L12 AuAg$_{3}$ (space group Pm-3m)
functional: LAK
remark: doubtful
⟨v$_{F}$⟩: 11.48 10⁵ m/s

manganese telluride (MnTe) (space group P6$_{3}$/mmc)
functional: TPSS
⟨v$_{F}$⟩: 3.440 10⁵ m/s
maximum local spin moment: 3.856 μ_B
lab value: ordered moment 4.62 μB (for Mn, at 2 K, by neutron diffraction, on a single crystal)